Computed values

| formula | symmetry | functional | result | lab value |
|---|---|---|---|---|
| GdH3 (gadolinium(III) hydride) | P6_3/mmc | r2SCAN | cell volume per atom 10.0 Å3/atom | GdH3 (P-3c1): volume = 10.13 Å³/atom (diffraction) |
| Mg2SnBi | P1 | r2SCAN+rVV10 | DOS(E_F) 0.053 per eV per atom | - |
| Cu2Pd3V | P4/mmm | r2SCAN | plasma energy ħω_p 4.01 eV; root-mean-square Fermi velocity 3.58 ×10⁵ m/s; resistivity–mean free path product (ρλ) 12.3 ×10⁻¹⁶ Ω m²; min. plasma freq. 2.95 eV; highest plasma frequency ω_p in any direction 4.44 eV; figure of merit ρλ along the optimal transport axis 9.90 ×10⁻¹⁶ Ω m² | - |
| InY3Te6 | Cmc2_1 | r2SCAN+rVV10 | formation energy per atom -1.32 eV atom⁻¹ | - |
| Ag2CuPt | R3m | r2SCAN | NN Pt–Cu separation 2.62 Å; NN Cu–Ag separation 2.70 Å; shortest Ag–Ag distance 2.79 Å | - |
| PtPdTeO6 | P-31c | r2SCAN | modulus of elasticity in shear 68.4 GPa; modulus of elasticity 178 GPa; Poisson's ratio σ 0.30; density ρ 8.12 g/cc; K 133 GPa; universal anisotropy index A^U 0.53 | - |
| SnCs | P-43n | r2SCAN shifted to the HSE06 gap | refractive index extrapolated to infinite wavelength 2.83; optical permittivity ε_opt 8.00; n at 589 nm 4.16; photon energy at which the direct absorption coefficient reaches 1 μm⁻¹ 1.61 eV; calculated optical absorption onset relative to E_g 0.00 eV; photon energy at which the direct absorption coefficient reaches 10 μm⁻¹ 2.03 eV | - |
| PtCaF5 | C2/c | r2SCAN | m_e*[001] 0.64 m₀; conduction-band effective mass along b 5.5 m₀ | - |
| Co3Fe5 | I4/mmm | r2SCAN | plasma energy ħω_p 5.62 eV; root-mean-square Fermi velocity 7.80 ×10⁵ m/s; resistivity–mean free path product (ρλ) 14.9 ×10⁻¹⁶ Ω m²; min. plasma freq. 5.48 eV; highest plasma frequency ω_p in any direction 5.68 eV; figure of merit ρλ along the optimal transport axis 14.4 ×10⁻¹⁶ Ω m² | - |
| Pd2Cu3Au3 | Immm | r2SCAN | formation energy per atom -0.09 eV atom⁻¹ | - |
| Fe2Li4O5 | Cmmm | r2SCAN+U | formation energy per atom -1.95 eV atom⁻¹ | - |
| W2Co21B6 | Fm-3m | r2SCAN | formation energy per atom -0.13 eV atom⁻¹ | - |
| LaMgPd2Ga2 | P-3m1 | r2SCAN | bulk modulus B 88 GPa | - |
| C8H6N2O5W | P-1 | r2SCAN+rVV10 shifted to the HSE06 gap | photon energy at which the direct absorption coefficient reaches 1 μm⁻¹ 3.62 eV; calculated optical absorption onset relative to E_g 0.01 eV; photon energy at which the direct absorption coefficient reaches 10 μm⁻¹ 3.65 eV; α at 589 nm (direct transitions only) 0.00 per μm; ideal PCE at 0.5 μm absorber thickness (direct transitions only) 0.8 % | - |
| Pd2Mg10La | Fmmm | r2SCAN | elastic stiffness constant C44 40.4 GPa; elastic stiffness constant C55 28.1 GPa; elastic stiffness constant C66 10.7 GPa | - |
| K2ZnPt2O6 | C2/m | r2SCAN + SOC | spin-splitting energy ΔE (VB) 0.00 meV; valence-band spin-splitting strength α_v 0.00 eV Å; conduction-electron spin splitting 0.00 meV; spin-splitting parameter α of the conduction band 0.00 eV Å | - |
| Zn2Ag5Ca | Immm | r2SCAN | partial DOS of Ca 3d states at E_F per eV and Ca atom 0.59; partial DOS of Ag 4d states at E_F per eV and Ag atom 0.038; partial DOS of Zn 3d states at E_F per eV and Zn atom 0.005 | - |
| Rh2BaGe2 | I4/mmm | r2SCAN | partial DOS of Ba 5d states at E_F per eV and Ba atom 0.17; partial DOS of Rh 4d states at E_F per eV and Rh atom 0.20; partial DOS of Ge 4s states at E_F per eV and Ge atom 0.031; partial DOS of Ge 4p states at E_F per eV and Ge atom 0.20 | - |
| WTi2Sc | P4/mmm | r2SCAN | principal component of the electric field gradient at the scandium site -1.71 ×10²¹ V/m²; electric field gradient asymmetry η at the scandium nucleus 0.00; magnitude of the Sc quadrupole coupling constant 9.12 MHz; highest Sc NQR frequency 1.95 MHz; principal component of the electric field gradient at the titanium site 1.58 ×10²¹ V/m²; electric field gradient asymmetry η at the titanium nucleus 0.00 | - |
| Pd3Sr4Si | Pmm2 | r2SCAN | imaginary part of the dielectric constant due to interband transitions at 3 eV 8.5; imaginary part of the dielectric constant due to interband transitions at 5 eV 3.7 | - |
| Sr7Mn4O15 | P21/c | r2SCAN+U | m_h at 17° to [100] 17 m₀; hole eff. mass (17° from ab-plane normal) 24 m₀; m_h* (∥ b) 33 m₀ | - |
| RuCoVMg | F-43m | r2SCAN | small-sphere absorption in water over the 400–700 nm range 8.0 μm²/μm³; small-sphere absorption in water over the 700–1350 nm range 2.6 μm²/μm³ | - |
| TmAsS | Pnma | r2SCAN | formation energy per atom -1.77 eV atom⁻¹ | - |
| Sn2SeS | Pmn2_1 | r2SCAN+rVV10 | elastic stiffness constant C11 80.6 GPa; elastic stiffness constant C12 14.0 GPa; elastic stiffness constant C13 32.6 GPa; elastic stiffness constant C22 54.4 GPa; elastic stiffness constant C23 17.4 GPa; elastic stiffness constant C33 36.0 GPa | - |